Calculated properties

- ZrNbAs [P4/nmm]: DFT-HSE06 (remark: doubtful: it includes the strain energy of another functional's geometry) formation enthalpy -1.00 eV per atom
- tetragonal Fe2B [I4/mcm], at 4 GPa: r2SCAN+rVV10 density of electronic states g(E) within roughly 0.2 eV on either side of the Fermi level 0.475 states/eV per atom, spin polarization P close to the Fermi level -49.65 %, largest local magnetic moment (spin contribution) 2.415 μB; vs observed: Fe2B (tetragonal CuAl2-type, I4/mcm) at ambient pressure: ordered moment = 1.9 μB (for Fe)
- AgBaSeF [P4/nmm], uniaxial strain ε = +3% along [100]: GLLB-SC calculated direct band gap 2.522 eV
- B19 IrW: DFT-HSE06 lowest optical phonon frequency at Γ (imaginary shown as negative) 74.86 cm⁻¹
- dipotassium ditelluride [P6₃/mmc]: DFT-HSE06 calculated direct band gap 1.503 eV
- MgSr₂BaSi₂O₈ [P3̄m1]: rigid-ion Morse (force field) (remark: without LO-TO splitting) maximum zone-center phonon frequency (no LO-TO splitting) 935 cm⁻¹
- gold, uniaxial strain ε = +2% along [110]: AM05 density of electronic states g(E) within roughly 0.2 eV on either side of the Fermi level 0.283 states/eV per atom, mean magnitude of the group velocity on the Fermi surface 13.41 10⁵ m/s, direction-averaged Drude plasma frequency 8.956 eV, orientationally averaged ρλ figure of merit 8.351 10⁻¹⁶ Ω m², applied uniaxial stress (σ > 0 for tension) 1.554 GPa; vs observed: unstrained Au (Fm-3m): plasma energy = 8.89 eV (Drude fit to optical data)
- NaScSSe [R3m]: optB88-vdW volume 23.9 Å³ per atom